First-principles data

DFT-LDA run on orthorhombic PbS2Sn (Amm2), Va_S[0] defect (5-fold site), 24-atom simulation cell, with respect to the elemental phases finished: energy of formation = 2.2 eV
MACE-MPA-0 (machine-learned potential) run on Ba4Sn2TiRuO12 (I4/mmm) finished: bulk modulus = 142 GPa
DFT (PBEsol) run on rhombohedral N2TiZr (R-3m), Ti_Zr[0] defect, calculated in a cell of 28 atoms finished: density of states N(E) averaged over approximately E_F ± 0.4 eV = 0.406 states/eV per atom
DFT (PBE) run on cubic Mn (Fm-3m), Mo_Mn defect, Mo doping level: 12.5% (remark: doubtful: the cells may be in different spin or electronic states, so their differences needn't come from the stated change) finished: lattice parameter along the a axis = 3.609 angstrom, average distance from the dopant site to its 12 nearest neighbors = 2.552 angstrom, lattice volume change on a per-atom basis = 8.749 %
r2SCAN meta-GGA run on monoclinic Ge5Si3Sn2 (Cm) finished: lattice parameter along the a axis = 7.072 angstrom, lattice constant b = 20.36 angstrom, lattice parameter c = 4.067 angstrom
DFT (PBE) run on ZrTiSe2Te2, sheet finished: lattice parameter along the a axis = 3.775 angstrom, lattice constant b = 6.546 angstrom, z_max − z_min of the atomic positions = 3.366 angstrom
revTPSS run on RuRhAl2 (P4/mmm) (remark: doubtful: the average over energy may be far from the value at the Fermi level itself, and can even change the other way) finished: density of states N(E) averaged over approximately E_F ± 0.4 eV = 0.476 states/eV per atom
PET-OMat-S (machine-learned potential) run on trigonal C3TaZr2 (P-3m1), (10-10) facet, 5.6-Å-thick slab finished: E_surf = 3.0 J/m^2
PET-OMat-S (machine-learned potential) run on orthorhombic HfN4Ti5Zr2 (Amm2) finished: ΔE_f = -1.3 eV/atom
DFT (PBE) run on rhombohedral AsGa5P4 (R3m), (11-20) facet, 7.9-Å-thick slab finished: E_surf = 0.7 J/m^2
r2SCAN meta-GGA run on tetragonal CNV2 (P4/mmm), B_C defect, B doping level: 25% finished: density of states N(E) averaged over approximately E_F ± 0.4 eV = 0.591 states/eV per atom
r²SCAN+SOC run on monoclinic Ge2HfTi (P21/m) finished: density of states at the Fermi level = 0.174 states/eV per atom
DFT (PBEsol) run on monoclinic Ge2IrNi (P21/m), (010) facet, 5.4-Å-thick slab finished: vacuum work function = 4.8 eV
MS2 run on trigonal MoSTe (P3m1), Bi_S defect (site 2 of 4), Bi doping level: 25% finished: density of states N(E) averaged over approximately E_F ± 0.4 eV = 0.283 states/eV per atom
PBE+D3(BJ) run on trigonal Ga4SSeTe2 (P3m1), Cl_S defect, 1 in every 4 substituted (remark: doubtful: the moment doesn't fit the electron count, so bands are partly filled on this k-mesh) finished: total spin moment per cell = 0.653 μB, largest atomic spin magnetic moment = 0.047 μB
MS2 run on 3R-NbSe2 (R3m), sheet, 1 layer finished: vacuum work function = 5.6 eV; vs observed: NbSe2 (P63/mmc): work function = 5.9 eV
r2SCAN meta-GGA run on monoclinic AgAu2Pt3 (C2) finished: volume per atom = 16 Å³ per atom
DFT (PBEsol) run on Sc2InN3 (Immm), (001) surface, 19.2 Å film finished: electron affinity (EA) = 3.3 eV
HSE06 hybrid DFT run on monoclinic BiSbTe3 (C2/m), sheet, 2 ML finished: VBM depth below vacuum = 5.0 eV
DFT (PBEsol) run on rhombohedral Ge3N8Si3 (R3), N_i[0] defect, calculated in a cell of 28 atoms finished: total spin moment per cell = 1 μB, largest atomic spin magnetic moment = 0.290 μB
DFT (PBEsol) run on VSe, (11-20) film, about 7 Å thick, with S for the outermost Se finished: density of states N(E) averaged over approximately E_F ± 0.4 eV = 1.052 states/eV per atom, spin polarisation in the vicinity of the Fermi level = 47.17 %, largest atomic spin magnetic moment = 1.746 μB
DFT (PBE) run on rhombohedral Fe2O3 (R-3c) finished: magnetic moment = 0.4 μB/atom; vs observed: Fe2O3 (γ, spinel, Fd-3m): saturation moment per atom = 0.46 μB
r2SCAN meta-GGA run on Al5GaS3Se3, sheet (remark: doubtful) finished: effective mass of electrons = 0.54 m_e
DFT-LDA run on wurtzite TeZn (P63mc), (11-20) facet, 6.4-Å-thick slab finished: VBM depth below vacuum = 5.6 eV; vs observed: TeZn (phase not stated): ionisation energy = 5.76 eV (photothreshold)